Volume, by material and method

TlC3H2Se (P-1): calculated: DFT (r2SCAN) 15.75 Å³/atom | measured: 15.24 Å³/atom (298 K, diffraction)
orthorhombic BaZn2As2: calculated: DFT-PBE 23.74 Å³/atom; hybrid DFT (HSE06) 23.4 Å³/atom; DFT (r2SCAN) 23.16 Å³/atom; DFT-PBEsol 22.41 Å³/atom; PBE0 23.36 Å³/atom | measured: 23.19 Å³/atom (diffraction)
LiReO4 (P-1): calculated: DFT (r2SCAN) 14.38 Å³/atom | measured: 14.47 Å³/atom (diffraction)
Li2ZnGe (F-43m): calculated: DFT-PBEsol 14.01 Å³/atom; DFT (r2SCAN) 14.17 Å³/atom; DFT (LDA) 13.34 Å³/atom; PBE0 14.29 Å³/atom; hybrid DFT (HSE06) 14.32 Å³/atom | measured: 14.28 Å³/atom (diffraction)
spinel CuCr2Se4: calculated: DFT-PBE 20.09 Å³/atom; SevenNet-l3i5 (machine-learned potential) 20.1 Å³/atom; DFT (r2SCAN) 19.94 Å³/atom; r2SCAN+rVV10 19.67 Å³/atom; DFT-PBEsol 19.08 Å³/atom | measured: 19.72 Å³/atom (293 K, diffraction)
SrGe(PO4)2 (C2/c): calculated: DFT (r2SCAN) 12.27 Å³/atom | measured: 12.17 Å³/atom (293 K, diffraction)
CaCd2As2 (P-3m1): calculated: DFT-PBEsol 23.52 Å³/atom; PET-OMAD-S+D3(BJ) (machine-learned potential) 22.33 Å³/atom; DFT (LDA) 22.56 Å³/atom; PET-MAD-S 1.6 (machine-learned potential) 24.21 Å³/atom; DFT-PBE 24.81 Å³/atom | measured: 23.99 Å³/atom (diffraction)
Fe2(CH4N2S)2(NO)4(S2O3) (P-1): calculated: r2SCAN+rVV10 12.35 Å³/atom | measured: 12.80 Å³/atom (100 K, diffraction)
ZnH8C6O4 (P-1): calculated: r2SCAN+rVV10 9.09 Å³/atom | measured: 9.64 Å³/atom (120 K, diffraction)
Pb5Ge3O11 (P-6): calculated: DFT (r2SCAN) 17.06 Å³/atom | measured: 16.79 Å³/atom (diffraction)
cubic Laves phase LaPt2: calculated: PBE0 19.82 Å³/atom; DFT (r2SCAN) 19.95 Å³/atom; DFT-PBEsol 19.38 Å³/atom; DFT-PBE 20.26 Å³/atom; hybrid DFT (HSE06) 19.81 Å³/atom | measured: 19.63 Å³/atom (diffraction); 19.58 Å³/atom (diffraction)
K4MnAs2S8 (P2/c): calculated: r2SCAN+rVV10 26.16 Å³/atom | measured: 26.67 Å³/atom (293 K, diffraction)
triclinic rubrene (C42H28): calculated: HSE06+D3 9.596 Å³/atom; r2SCAN+rVV10 9.327 Å³/atom | measured: 9.95 Å³/atom (123 K, diffraction)
LiAsO3 (C2/c): calculated: HSEsol 11.43 Å³/atom; r2SCAN+rVV10 11.33 Å³/atom; DFT (r2SCAN) 11.6 Å³/atom; hybrid DFT (HSE06) 12.48 Å³/atom; r2SCAN+D4 11.39 Å³/atom | measured: 11.80 Å³/atom (diffraction)
C2H6AlCl3Te (Pbcm): calculated: r2SCAN+rVV10 15.96 Å³/atom | measured: 16.57 Å³/atom (100 K, diffraction)
Y2Ge2O7 (P43212): calculated: hybrid DFT (HSE06) 13.07 Å³/atom; DFT (r2SCAN) 13.1 Å³/atom; DFT-PBEsol 13 Å³/atom; r2SCAN+rVV10 12.99 Å³/atom; SevenNet-0+D3(BJ) (machine-learned potential) 13.28 Å³/atom | measured: 13.02 Å³/atom (diffraction); 13.01 Å³/atom (295 K, diffraction)